DFT results

With DFT-HSE06, we obtain for ScCuOS [P4/nmm] (at 5 GPa) a calculated minimum direct band gap of 2.866 eV.

Calculations on A15 IrTi₃ with PET-OMat-S (machine-learned potential) yield a volume per atom of 15.8 Å^3/atom. When it is measured, the volume is 15.64 Å³/atom (diffraction).

Calculations on InCu₂ [C2/c, #15] (biaxially strained by -1.2% in the (010) plane) with CHGNet 0.3.0 (machine-learned potential) yield an E_strain of 1.069 meV/atom and an average in-plane stress (tensile positive) of -0.965 GPa.

With r2SCAN+D3(BJ), we obtain for SrBi2O4 [R-3m] (+4.5% uniaxial strain along [11-20], other dimensions held) (remark: without LO-TO splitting) a top zone-centre optical mode of 695 cm⁻¹.